DFT results

## NbMoTe4 in Cm
DFT-PBEsol results
logarithmic average phonon frequency ω_log: 8.0 meV
London magnetic penetration depth of the defect-free crystal: 154 nm
coherence length ξ of the defect-free superconductor: 32 nm
superconducting gap variation over the Fermi surface: 91 %
λ⟨ω²⟩: 146 meV²

## potassium cadmium arsenide (K3Cd4As4) in I4/mmm, No. 139
r2SCAN, from the Fermi surface results
mean plasma frequency: 1.60 eV

## gallium hafnium tantalum nitride (GaHfTa2N2) in P6_3/mmc, No. 194
DFT-r2SCAN results
D_calc: 13.47 g/cm3
decomposition energy (negative if stable): 120 meV atom⁻¹
energy of cohesion: 6.86 eV per atom
DOS(EF): 0.40 per eV per atom

## cesium cerium chloride (Cs2CeCl6) in P-3m1, No. 164
r2SCAN+rVV10 results
atomic volume: 31.7 Å³ per atom
observed: volume = 32.48 Å³/atom (diffraction)